Simulation summary

tetragonal ordered Sr0.5Ca0.5La2CSn (space group No. 139) by PBEsol → DOS near E_F (about ±0.4 eV) 0.374 states/eV per atom, Voigt–Reuss–Hill shear modulus 41.91 GPa, VRH Young's modulus 101.7 GPa, highest Γ-point phonon frequency of the simulation cell 420.3 1/cm, VRH Poisson's ratio 0.214, longitudinal wave speed c_L in a polycrystal 4.452 km/s
tetragonal ordered Mg0.5Cd0.5Te (space group No. 115), at 0.5 GPa by M05 → calculated band gap 3.42 eV
zinc-blende ZnSe (space group No. 216), +2.25% [110] uniaxial strain by CHGNet 0.3.0 (machine-learned potential) → cell volume per atom 23.8 A^3/atom; vs measured: unstrained ZnSe (F-43m): volume = 22.55 Å³/atom (diffraction)
rhombohedral GdAuF6 (space group No. 148) by HSE06 → enthalpy of formation -2.49 eV/atom
tetragonal Ba2Al7Sn (space group No. 115) by LDA → calculated band gap 0.00 eV
NbRh (space group P4/mmm), -0.8% biaxial strain in the (100) plane by r2SCAN (remark: without LO-TO splitting) → highest Γ-point phonon frequency 224 1/cm
tetragonal PdO, +3% axial strain along [001] at fixed cross-section by r2SCAN → avg. NN distance r_NN 2.061 Å, shortest O–neighbor distance in the first coordination shell 2.061 Å, distance from O to its farthest first-shell neighbor 2.061 Å
tetragonal ordered Mg0.5Cd0.25Hg0.25Te (space group No. 82) by HISS+SOC → lowest zone-centre optic mode frequency (negative when imaginary) 38.47 1/cm